First-principles data

1. C54 TiGe2 [Fddd]: DFT-r2SCAN volume 15.8 Å³ per atom [lab value: volume 15.97 Å³/atom (diffraction)]
2. Mg3LaY2Ir3 [Amm2], (010) surface plane, slab thickness = 12.5 Å: DFT-HSE06 calculated band gap 0.00 eV
3. ZrHgS2 [R-3m], (11-20) surface, 5.4 Å film: SG4 ionization potential 5.00 eV
4. FeAsSe [P21/c], (100) surface plane, slab thickness = 10.7 Å: DFT-r2SCAN ionization potential 5.07 eV
5. TlO3Cl [R3m], (11-20) surface plane, slab thickness = 11.9 Å: DFT-HSE06 electron affinity 1.78 eV
6. V2ZnN [P63/mmc], (10-10) surface plane, slab thickness = 5.0 Å: DFT-r2SCAN density of states within about 0.2 eV of the Fermi level 0.804 states/eV per atom
7. HfNb2C3 [P-3m1], (10-10) surface plane, slab thickness = 5.5 Å: DFT-HSE06 calculated band gap 0.00 eV
8. NaAg2Cl3 [I4/mmm], (100) surface plane, slab thickness = 9.7 Å: AM05 ionization potential 5.05 eV
9. Ti6C5, (110) film, about 9 Å thick, with Hf for the outermost Ti: DFT-PBEsol density of states within about 0.2 eV of the Fermi level 0.434 states/eV per atom
10. In3B2PAs4 [Imm2], (100) surface, 7.6 Å film: HISS ionization potential 4.63 eV
11. InGa3Te10 [Cm]: r²SCAN+D3(BJ) volume 33.2 Å³ per atom
12. BaCu2Al, (11-20) slab, about 13 Å thick, orientation given in the ordered crystal's axes, with lanthanum in place of the outermost barium: WC work function 3.54 eV
13. YTaGe [I4/mmm], Hf substituting for Ta, 1 out of 10: DFT-r2SCAN substitution energy -0.20 eV
14. ZrTiVSe6 [Cm]: HSE06+D3(BJ) formation energy -1.18 eV per atom
15. Mg3Si2 [P43212]: HSE12s calculated band gap 0.00 eV
16. LaYSi2 [Amm2]: DFT (LDA) volume 22.6 Å³ per atom
17. In3Al2GaSb6 [P31m]: MACE-MPA-0 (machine-learned potential) shear modulus (Hill average) 20.94 GPa, Young's modulus (Hill average) 54.30 GPa, highest zone-centre vibration of the computed cell 283.6 cm⁻¹, energy of mixing from InGaSb2 and InAlSb2 in the P3m1 structure -1.926 meV/atom, Poisson's ratio (Hill average) 0.296, Vickers hardness (empirical estimate) 3.162 GPa
18. NbMo11Al4 [Amm2], neutral missing Mo atom (site 5 of 6), relative to the pure elements, supercell of 32 atoms: PET-OMAD-S (machine-learned potential) formation energy 3.39 eV
19. Hf4SSe3Te4 [Pm]: PBE0+SOC calculated widest gap near the Fermi level 0.579 eV, calculated gap between filled and empty levels 0.579 eV
20. Ti4MoBi [C2/m], (010) surface, 3.4 Å film: DFT-PBEsol surface energy 1.95 J/m²
21. NbInS2 [P-6m2], (11-20) surface plane, slab thickness = 8.2 Å: DFT-HSE06 density of states within about 0.2 eV of the Fermi level 0.325 states/eV per atom
22. L12 Ag3In, As substituting for In, 1 out of 8: DFT-r2SCAN substitution energy 0.57 eV
23. Pd6Al5 [Immm], (001) surface plane, slab thickness = 12.9 Å: DFT-r2SCAN mean distance to the nearest neighbour 2.567 Å, distance between the film's outermost nuclei 10.83 Å, shortest distance between two atoms 2.486 Å
24. FrZnBi [P-6m2], (11-20) surface plane, slab thickness = 7.0 Å: DFT-HSE06 electron affinity 2.61 eV
25. CuAlSeTe [Cc], (010) surface plane, slab thickness = 4.1 Å: DFT-r2SCAN calculated smallest direct gap 2.703 eV
26. Ba2FeNbO6 [Fm-3m], neutral missing Fe atom, 40-atom simulation cell: HISS (remark: not the ground state; doubtful: the moment doesn't fit the electron count, so bands are partly filled on this k-mesh) calculated widest gap near the Fermi level 2.350 eV, calculated gap between filled and empty levels 0.000 eV, net spin moment of the cell 17 μB, largest spin moment on one atom 4.207 μB
27. Co3Zn [R-3m]: PBEsol+DMFT largest lasting moment of a d shell in the paramagnet 0.677 μB, largest instantaneous moment of a d shell 1.573 μB, mass enhancement of the quasiparticles 2.096
28. MgPd5Ag4 [P4/mmm], (110) surface, 6.7 Å film: DFT-r2SCAN (remark: doubtful: the cells may differ in a second way, such as a distortion that only some of them made, so their differences needn't come from the stated change) surface energy 1.27 J/m²
29. Sc3O [P63/mcm]: DFT (LDA) density of states within about 0.4 eV of the Fermi level 1.129 states/eV per atom
30. InSiTe3 [P-31m], Rh substituting for Te, 1 out of 18: HSE06+SOC calculated widest gap near the Fermi level 0.539 eV, calculated gap between filled and empty levels 0.539 eV, net spin moment of the cell 0.979 μB, largest spin moment on one atom 0.628 μB, largest orbital moment on one atom, in size 0.004 μB
31. Ta2NbCN2 [P3m1], (11-20) surface plane, slab thickness = 5.9 Å: PET-OMat-S (machine-learned potential) surface energy 2.64 J/m²
32. La2Cu2GeSn [P-6m2], (11-20) surface plane, slab thickness = 6.6 Å: r²SCAN+SOC calculated band gap 0.00 eV